DFT results

With PET-OMAD-S (machine-learned potential), we obtain for CdSnP2 chalcopyrite a volume of 25.0 Å³ per atom. When Na2NiO2 (Cmc21) is measured, the volume is 11.84 Å³/atom (diffraction). With PET-MAD-S 1.6 (machine-learned potential), we obtain for Na2NiO2 (sodium nickel oxide) (#71) a volume of 12.2 Å³ per atom. With GGA-PBEsol, we obtain for YScMn2O6 (P-3m1) a volume of 11.6 Å³ per atom. Calculations on TaNbCo3Cu3 (P-6m2) (+2.4% biaxial strain in the (11-20) plane) with GGA-PBEsol yield a volume of 12.5 Å³ per atom. With EAM (force field), we obtain for ordered W0.5Mo0.5 (#65) ((001) biaxial strain, ε = -2.4%) a volume of 15.4 Å³ per atom. With PET-OMat-S (machine-learned potential), we obtain for Ta2Nb3MoC6 (tantalum niobium molybdenum carbide) (#156) ((11-20) biaxial strain, ε = -1%) a volume of 11.1 Å³ per atom. With r2SCAN meta-GGA, we obtain for ordered CdS0.4Se0.2Te0.4 (#160) (uniaxial strain ε = -1.5% along [0001]) a volume of 29.7 Å³ per atom. With revPBE+U, we obtain for Ti2Ni2GaP (titanium nickel gallium phosphide) (#160) a volume of 14.4 Å³ per atom. With GGA-PBE, we obtain for Ni5Hg2GaC2 (nickel mercury gallium carbide) (#127) a volume of 12.3 Å³ per atom. With GGA-PBE, we obtain for Ba4InNbO8 (barium indium niobium oxide) (#12) a volume of 17.0 Å³ per atom. With PET-MAD-S 1.6 (machine-learned potential), we obtain for SnPbSeTe (#123) a volume of 31.4 Å³ per atom. In the lab, BN (F-43m) shows a volume of 5.91 Å³/atom (diffraction). Calculations on BN (#187) with GFN1-xTB (tight binding) yield a volume of 9.3 Å³ per atom. Experiment gives Al (Fm-3m) at ambient pressure a volume of 16.41 Å³/atom (diffraction). With r2SCAN meta-GGA, we obtain for Al (#225) (pressure: 9 GPa) a volume of 14.6 Å³ per atom. Calculations on Sr2AlTaO6 (strontium aluminum tantalum oxide) (#123) with GGA-PBEsol yield a volume of 12.0 Å³ per atom. As measured, YRh (Pm-3m) has a volume of 19.77 Å³/atom (diffraction). Calculations on CsCl-type YRh with RPBE yield a volume of 20.8 Å³ per atom. Experimentally, unstrained CdTe (F-43m) has a volume of 34.01 Å³/atom (diffraction). With bond-order (force field), we obtain for sphalerite-type CdTe (uniaxial strain ε = +1% along [111]) a volume of 34.2 Å³ per atom. Calculations on NiAgSi4 (nickel silver silicide) (#123) with SevenNet-0 (machine-learned potential) yield a volume of 16.6 Å³ per atom. With GGA-PBEsol, we obtain for Ti2NbTa2C5 (R3m) (-2% uniaxial strain along [0001]) a volume of 10.5 Å³ per atom. Calculations on CoNi2GeAl2 (#99) (uniaxial strain ε = +2.4% along [110]) with PET-OMat-S (machine-learned potential) yield a volume of 12.2 Å³ per atom. With EAM (force field), we obtain for the Fe-Pt-Ni compound Fe2Pt3Ni3 (#99) ((001) biaxial strain, ε = +0.75%) a volume of 12.2 Å³ per atom. Experiment gives Al2Se3 (Cc) a volume of 24.63 Å³/atom (diffraction). Calculations on Al2Se3 (aluminum selenide) (#146) with PBEsol+D3(BJ) yield a volume of 23.3 Å³ per atom. Calculations on ordered Cd0.2Zn0.8Se (#160) ((0001) biaxial strain, ε = -1.5%) with GGA-PBEsol yield a volume of 23.0 Å³ per atom. In the lab, BaTiO3 (Pm-3m) shows a volume of 13.61 Å³/atom (diffraction). Calculations on cubic perovskite BaTiO3 with WC yield a volume of 12.6 Å³ per atom. Calculations on the Ca-Co-Ag compound Ca2CoAg (#123) ((001) biaxial strain, ε = +2%) with MACE-MPA-0 (machine-learned potential) yield a volume of 23.4 Å³ per atom. With GGA-PBE, we obtain for ZrMoS5 (zirconium molybdenum sulfide) (#107) (pressure: 2 GPa) a volume of 33.9 Å³ per atom. Calculations on RuCoAl2 (I4/mmm) with MS2 yield a volume of 12.3 Å³ per atom. Calculations on InGaP2 (R-3m) with PET-MAD-S 1.6 (machine-learned potential) yield a volume of 18.7 Å³ per atom. As measured, unstrained Ta2C (P-3m1) has a volume of 13.77 Å³/atom (293 K, diffraction). Calculations on anti-CdI2-type Ta2C ((0001) biaxial strain, ε = -2%) with GGA-PBEsol yield a volume of 13.3 Å³ per atom. With GGA-PBEsol, we obtain for HfSn3O8 (Pmmm) (+1.5% biaxial strain in the (010) plane) a volume of 12.6 Å³ per atom. With DFT-LDA, we obtain for Cu2CdSnO4 (copper cadmium tin oxide) (#164) ((11-20) biaxial strain, ε = -0.8%) a volume of 13.9 Å³ per atom. Calculations on ordered Ge0.25Si0.75 (#63) (uniaxial strain ε = +1.5% along [001]) with r2SCAN meta-GGA yield a volume of 20.9 Å³ per atom. Experimentally, unstrained V (Im-3m) has a volume of 13.83 Å³/atom (diffraction). With GGA-PBEsol, we obtain for body-centered cubic V ((110) biaxial strain, ε = +1%) a volume of 13.0 Å³ per atom.